DFT results

crystal & space group & case & measured & theory & remark & formation energy [eV atom⁻¹] \\
\hline
ZnHg2S3 & No. 119 & - & - & GGA-PBEsol & - & -0.37 \\
Ge11Si & No. 8 & - & - & PET-OMAD-S (machine-learned potential) & - & 0.00 \\
PdK2H4 & No. 139 & - & - & GGA-PBE & - & -0.30 \\
ordered Ga0.5Al0.5N & No. 8 & ordered Cm structure with 56% unlike-atom pairs & - & PBE+D3 & doubtful: it includes the strain energy of another functional's geometry & -1.02 \\
ordered Hf0.25Zr0.75S2 & No. 38 & - & - & MACE-MPA-0+D3(BJ) (machine-learned potential) & - & -1.46 \\
SrCaGaTaO6 & I-4 & - & - & MACE-MPA-0 (machine-learned potential) & - & -2.91 \\
NbIr & Pmma & - & - & GGA-PBEsol & - & -0.52 \\
TaScBa2O6 & No. 123 & ordered P4/mmm structure with 67% unlike-atom pairs & - & GGA-PBEsol & - & -3.31 \\
ZnNi2Mn & No. 47 & - & - & PET-OMat-S (machine-learned potential) & - & -0.17 \\
ordered Sc0.5Ga0.5N & No. 166 & - & - & LDA & - & -1.35 \\
In2Ga2SSe3 & P3m1 & - & - & PET-MAD-S 1.6+D3(BJ) (machine-learned potential) & - & -0.67 \\
lutetium niobate (LuNbO4) & No. 115 & - & - & GGA-PBEsol & - & -3.06 \\
Zr2TiWSi4 & Pmm2 & - & - & LDA & - & -0.48 \\
NiMnAs2S6 & No. 5 & - & - & rev-vdW-DF2 & - & -0.30 \\
Nb3CP2 & No. 164 & - & - & LDA & doubtful: it includes the strain energy of another functional's geometry & -0.65 \\
TaWMoAs3 & P3m1 & - & - & PET-OMAD-S (machine-learned potential) & - & -0.26 \\
SnTaS8 & No. 89 & - & - & MS2 & doubtful: it includes the strain energy of another functional's geometry & -0.31 \\
AuAlAsCl & R3m & - & - & GGA-PBE & - & -0.42 \\
AgTl & P4/mmm & - & - & r²SCAN & doubtful: it relaxed to a cell whose proportions differ from the given one's by over 8% & 0.16 \\
Co2IrDy & No. 166 & - & - & GGA-PBE & - & -0.31 \\
4H-gallium selenide & - & - & GaSe (phase not stated): formation enthalpy = -38 kcal/mol, or -0.824 eV/atom (298 K) & PBE+D3 & doubtful: it includes the strain energy of another functional's geometry & -0.60 \\
PtVSSe3 & No. 156 & - & - & RPBE & doubtful: it includes the strain energy of another functional's geometry & -0.39 \\
spinel cobalt chromite & - & - & formation enthalpy = -2.12 eV/atom (298 K, thermochemical tables) & r²SCAN & - & -2.14 \\
TaHfVC3 & No. 164 & - & - & rVV10 & doubtful: it includes the strain energy of another functional's geometry & -0.62 \\